Simulation summary

TiCl2 (Fm-3m) by MACE-MPA-0 (machine-learned potential) (remark: without LO-TO splitting) => top zone-centre optical mode 241 cm⁻¹
hexagonal tantalum diboride, -1% biaxial strain in the (11-20) plane by DFT (PBEsol) (remark: without LO-TO splitting) => top zone-centre optical mode 848 cm⁻¹
rock-salt LiCl (Fm-3m) by DFT (PBEsol) (remark: without LO-TO splitting) => top zone-centre optical mode 207 cm⁻¹ [lab value: LiCl (Fm-3m): highest zone-centre phonon 201 cm⁻¹ (film, far-infrared transmission)]
NbCo2Al (P4/mmm) by DFT (PBEsol) (remark: without LO-TO splitting) => top zone-centre optical mode 351 cm⁻¹
RuIrAgTi (P3m1) by DFT (PBEsol) (remark: without LO-TO splitting) => top zone-centre optical mode 244 cm⁻¹
KTaO3 (Pm-3m), +1.5% biaxial strain in the (001) plane by DFT (PBEsol) (remark: without LO-TO splitting) => top zone-centre optical mode 535 cm⁻¹ [lab value: unstrained KTaO3 (Pm-3m): highest zone-centre phonon 546 cm⁻¹ (single crystal, 300 K, hyper-Raman scattering)]
Ti2YN (P6_3/mmc) by PET-OMat-S (machine-learned potential) (remark: without LO-TO splitting) => top zone-centre optical mode 520 cm⁻¹
hcp cadmium (P6_3/mmc), at 3 GPa by PBE+D4 (remark: without LO-TO splitting) => top zone-centre optical mode 134 cm⁻¹
LaPt2 (Fd-3m), on the lattice of YPt2 by DFT (PBEsol) (remark: without LO-TO splitting) => top zone-centre optical mode 241 cm⁻¹
vacancy-ordered double perovskite cesium tellurium iodide by DFT-LDA (remark: without LO-TO splitting) => top zone-centre optical mode 169 cm⁻¹
B2 cobalt aluminide, +2.25% uniaxial strain along [110] by DFT (PBE) (remark: without LO-TO splitting) => top zone-centre optical mode 340 cm⁻¹
Al3NP2 (P3m1) by SevenNet-0 (machine-learned potential) (remark: without LO-TO splitting) => top zone-centre optical mode 656 cm⁻¹
reidite (zirconium silicate) by DFT (PBEsol) (remark: without LO-TO splitting) => top zone-centre optical mode 875 cm⁻¹ [lab value: highest zone-centre phonon 887 cm⁻¹ (298 K, Raman)]
beta-tin (I4_1/amd) by GFN1-xTB (tight binding) (remark: without LO-TO splitting) => top zone-centre optical mode 207 cm⁻¹ [lab value: highest zone-centre phonon 125.1 cm⁻¹ (beta-Sn, body-centred tetragonal, 300 K, Raman scattering)]
MoSi3C4 (P3m1) by PET-OMAD-S (machine-learned potential) (remark: without LO-TO splitting) => top zone-centre optical mode 840 cm⁻¹
hexagonal close-packed rhenium by DFT-LDA (remark: without LO-TO splitting) => top zone-centre optical mode 119 cm⁻¹